DFT results

TaMo2 in Fd-3m / AM05 / average volume per atom: 17 Å3/atom
hexagonal HfB2, uniaxial strain ε = +3% along [11-20] / TPSS / average volume per atom: 10 Å3/atom [expt.: unstrained HfB2 (P6/mmm): volume = 9.90 Å³/atom (diffraction)]
Na2AlGaS4 in I-42m / DFT-PBEsol / average volume per atom: 20 Å3/atom
LaAu3B in Pm-3m / BLYP / average volume per atom: 21 Å3/atom
half-Heusler TiCoAs, under 12 GPa / DFT-PBEsol / average volume per atom: 13 Å3/atom
Mg3ZnO4 in Pm-3m, under 5 GPa / DFT-PBEsol / average volume per atom: 9 Å3/atom
Cu2MnSiSe2Te2 in Fmm2 / DFT-r2SCAN / average volume per atom: 24 Å3/atom
CN in Pnnm, -1.5% biaxial strain in the (010) plane / DFT-r2SCAN / average volume per atom: 6 Å3/atom
L12 NbCo3 in Pm-3m / HSEsol / average volume per atom: 11 Å3/atom
alpha-NaFeO2-type SrHfN2 / SCAN / average volume per atom: 14 Å3/atom
Pb4SiGe3 in P3m1, (10-10) in-plane biaxial strain of -2.25% / DFT-PBEsol / average volume per atom: 30 Å3/atom
wurtzite CdTe in P63mc / PET-OMat-S (machine-learned potential) / average volume per atom: 36 Å3/atom [expt.: CdTe (F-43m): volume = 34.01 Å³/atom (diffraction)]